{"compound": "TiNbMo3Al3", "space_group": "No. 25", "method": "r2SCAN", "N(E) within ~0.2 eV of E_F [states/eV per atom]": 0.622}
{"compound": "Hf3MoS5Te3", "space_group": "No. 156", "method": "HSE06", "theoretical E_gap [eV]": 0.00}
{"compound": "C3S8", "space_group": "P-1", "system": "at 2 GPa", "method": "rVV10", "remark": "without LO-TO splitting", "maximum zone-center phonon frequency (no LO-TO splitting) [cm⁻¹]": 1401}
{"compound": "beta-NaFeO2-type MgSiN2", "expt.": "MgSiN2 (Pna21): smallest direct gap 6.35 eV (film, optical transmittance)", "method": "LAK", "theoretical min. direct gap [eV]": 5.609}